Computed values

Calculations on InAl₂N₃ (P3m1) (pressure: 4.5 GPa) with DSH yield a calculated band gap of 2.77 eV. With HSE06, we obtain for IrAl₃ (Pm-3n) a calculated band gap of 0.00 eV. Calculations on AgCuAl₂O₄ (P-6m2) (-1.2% equibiaxial strain in (0001)) with LDA (VWN) yield a calculated band gap of 1.11 eV. Calculations on ZnAl₂SnP₄ (I-42m) with HSE06 yield a calculated band gap of 2.05 eV. Calculations on L10 NiFe ([100] axis strained uniaxially by +3%) with r2SCAN+SOC yield a calculated band gap of 0.00 eV. Calculations on LiHgBiF₆ (P3) with DD-RSH-CAM yield a calculated band gap of 6.91 eV. With HSE12s+SOC, we obtain for Cs₂KNaOAt₂ (Immm) a calculated band gap of 2.55 eV. Calculations on CdPbGeO4 (Pmc21) (+1.6% biaxial strain in the (100) plane) with HSEsol+SOC (remark: doubtful) yield a calculated band gap of 0.34 eV. Calculations on BaClBr (P4/nmm) (fixed SrClBr cell) with HSE06 yield a calculated band gap of 5.93 eV. Calculations on Bi2CrInO6 (R3) with AM05 yield a calculated band gap of 0.73 eV. With HSE06, we obtain for SrAu₂Sn₂ (I4/mmm) a calculated band gap of 0.00 eV. With HSE06, we obtain for Na2YKI5Br (P1) a calculated band gap of 4.54 eV. With HISS, we obtain for Ni₃PtAl₈ (Pm-3m) a calculated band gap of 0.00 eV. When unstrained Sn3PO4F3 (R3) is measured, the band gap is 4.31 eV (powder, 295 K, diffuse reflectance). With DSH, we obtain for Sn₃PO₄F₃ (P1) (fixed Ge₃PO₄F₃ cell) a calculated band gap of 5.61 eV. Calculations on CaMnCoP2 (I-4m2) with HSE06 yield a calculated band gap of 0.00 eV. Calculations on ordered In₀.₅Al₀.₅O (Pna2₁) with HSE06 yield a calculated band gap of 2.06 eV.